DFT (PBEsol) predicts that Nb2K3AsSe11 [#9] has a ΔHf of -0.7 eV/atom. rVV10 predicts that Ir3La [#166] has a ΔHf of -0.5 eV/atom. r²SCAN+rVV10 gives AlLa [#63] a ΔHf of -0.5 eV/atom. vdW-DF-cx predicts that Bi2ZnB2O7 [Pba2] has a ΔHf of -1.9 eV/atom. MS2 gives α-AlLiSi2O6 a ΔHf of -2.9 eV/atom. In experiments on it, the formation enthalpy is -730.1 kcal/mol (α spodumene, 298 K). DFT (PBEsol) predicts that EuKGeS4 [#4] has a ΔHf of -1.1 eV/atom. PBE+D3 gives Cr3Si-type AlMo3 a ΔHf of -0.2 eV/atom. r2SCAN meta-GGA predicts that HT-CoLiO2 has a ΔHf of -1.8 eV/atom. As measured, it has a formation enthalpy of -678.1 kJ/mol, or -1.757 eV/atom (powder, 298 K, high-temperature oxide melt drop solution calorimetry). r²SCANh gives monoclinic CuF2 a ΔHf of -2.0 eV/atom. As measured, CuF2 (P21/c) has a formation enthalpy of -539 kJ/mol (298 K). LAK predicts that La5Si3 [#140] has a ΔHf of -0.6 eV/atom. PBE0 predicts that B2 RuGa [Pm-3m] has a ΔHf of -0.5 eV/atom. Experimentally, it has a formation enthalpy of -70.8 kJ/mol, or -0.367 eV per atom (give or take 0.024, by direct synthesis calorimetry). vdW-DF2 predicts that ZrCuCsS3 [#63] has a ΔHf of -1.4 eV/atom. LAK predicts that KAsSe2 [#9] has a ΔHf of -0.7 eV/atom. BLYP gives SrFe2As2 [I4/mmm] a ΔHf of -0.5 eV/atom. DFT (PBEsol) predicts that Ba4Ga4SnSe12 [P-421c] has a ΔHf of -1.2 eV/atom. vdW-DF-cx predicts that GaDy4SbS9 [#41] has a ΔHf of -1.7 eV/atom.